Calculated properties

With r²SCAN+D3, we obtain for rhombohedral Bi₂Te₃ [R-3m] a bulk modulus B of 29 GPa. Experimentally, Bi2Te3 (R-3m) has a bulk modulus of 37.4 GPa (at room temperature).

With vdW-DF2, we obtain for ErAu₂ [I4/mmm] a formation enthalpy of -0.95 eV/atom.

With optB88-vdW, we obtain for marokite (CaMn₂O₄) a lattice parameter a of 3.181 angstrom, a b of 9.937 angstrom and a unit-cell parameter c of 9.686 angstrom. In the lab, it shows a = 3.155, b = 9.988, c = 9.677 Å (293 K, diffraction, on the paper's own axes).

With vdW-DF3-opt2, we obtain for α-MoO3 [Pnma] a lattice parameter a of 14.108 angstrom, a b of 3.697 angstrom and a unit-cell parameter c of 3.898 angstrom. In experiments on MoO3 (Pnma), a = 13.86, b = 3.697, c = 3.962 Å (diffraction, on the paper's own axes).